## LiBaO (P4/nmm), (111) surface
r²SCAN results
surface energy σ: 0.42 J/m²

## Pt2 Sc1 Zn1 (I4/mmm, No. 139)
r²SCAN results
formation energy from the elements: -1.05 eV/atom

## Li1 Sb3 Te2 (P-3m1, No. 164)
r2SCAN+rVV10 results
formation energy from the elements: -0.27 eV/atom

## FeAsO4 (Pbcn)
r2SCAN+U results
D_calc: 5.45 g/cm^3
decomposition energy ΔEd (compound minus competing phases): -32 meV/atom
expt.: FeAsO4 (monoclinic, P21/c): density = 4.32 g/cm³ (single crystal, specific gravity)

## Ru7B3 (P63mc)
r2SCAN, at 300 K with vibrations results
r2SCAN volume at 300 K including vibrational effects: 11.42 Å³ per atom
expt.: volume = 11.37 Å³/atom (diffraction)

## P7 Rb2 Tl1(22-1) surface (Cc, No. 9)
r2SCAN+rVV10 results
surface energy σ: 0.25 J/m²

## Ba1 Ru2 Sb2 (I4/mmm, No. 139)
r²SCAN results
D_calc: 7.86 g/cm^3
decomposition energy ΔEd (compound minus competing phases): 50 meV/atom
energy of cohesion: 4.47 eV/atom
DOS at EF: 0.32 per eV per atom

## Ir1 Pt1 Si2 Ta1 Ti1 (Pmm2, No. 25)
HSE06 results
theoretical minimum direct energy gap: 1.75 eV
D_calc: 10.99 g/cm^3

## K1 O2 Y1 (R-3m, No. 166)
PBEsol results
K0: 88 GPa

## Ga5AsTe4 (R3m)
HSE06+D3 results
volume per atom: 27.3 Å³ per atom

## CoGe (P-62m), spin-orbit: if heavy
phonons alone in r2SCAN, at 300 K results
electron-phonon resistivity ρe-ph at T = 300 K: 6.44 μΩ·cm
r2SCAN electron mean free path at 300 K, including any spin-orbit correction: 18.3 nm
expt.: CoGe (phase not stated): resistivity = 220 μΩ cm (300 K, approximate value, undoped)

## B2 Ca1 O6 Si1 (R-3, No. 148)
GW (G0W0 from r2SCAN) results
theoretical E_gap: 9.44 eV

## CuZn2GaS4 (I-42m), temperature: 300
Boltzmann equation in r2SCAN results
directionally averaged lattice contribution to the thermal conductivity at 300 K (DFT, r2SCAN): 16.1 W/(m·K)
smallest principal value of the lattice thermal conductivity tensor at 300 K from the Boltzmann transport equation with r²SCAN: 15.79 W/(m·K)
κph anisotropy ratio (max/min, 300 K, r2SCAN-BTE): 1.05
average frequency-normalised phonon linewidth at 300 K (Boltzmann transport, r2SCAN): 2.29 %
coherence fraction κC/(κP + κC) at 300 K from r2SCAN BTE calculations: 1.47 %

## Lu2 O6 W1 (P2/c, No. 13)
r2SCANh results
theoretical E_gap: 4.48 eV

## Bi4 Cl1 I3 O4 (Amm2, No. 38)
r2SCAN+rVV10 results
G-modulus: 22 GPa
Young's modulus (Y): 54 GPa

## O2 Sr1 Zn1 (I-4m2, No. 119)
r²SCAN results
K0: 122 GPa

## KBaBiCdO6 (F-43m)
r2SCAN+rVV10 results
D_calc: 6.45 g/cm^3
decomposition energy ΔEd (compound minus competing phases): 221 meV/atom
energy of cohesion: 3.81 eV/atom
DOS at EF: 0.64 per eV per atom

## Al2 Cs4 O5 (Pnma, No. 62)
r²SCAN results
volume per atom: 21.1 Å³ per atom

## LiAlS2 (I-42d)
r²SCAN results
formation energy from the elements: -1.47 eV/atom

## Co1 Re1 Si3 (Pbcn, No. 60)
r²SCAN results
K0: 210 GPa

## TaSe (R-3m)
rev-vdW-DF2 results
D_calc: 10.34 g/cm^3
decomposition energy ΔEd (compound minus competing phases): 61 meV/atom
DOS at EF: 0.37 per eV per atom

## K1 La1 Li1 O5 Ta1 (P4/nmm, No. 129)
r²SCAN results
G-modulus: 29 GPa
Young's modulus (Y): 77 GPa

## H2 Li1 Pd1 (P4/mmm, No. 123)
r²SCAN results
total magnetic moment per atom: 0.00 Bohr magnetons per atom

## Ba3 La1 Lu2 O9 Sc1 (I4mm, No. 107)
HSE06 results
theoretical minimum direct energy gap: 3.73 eV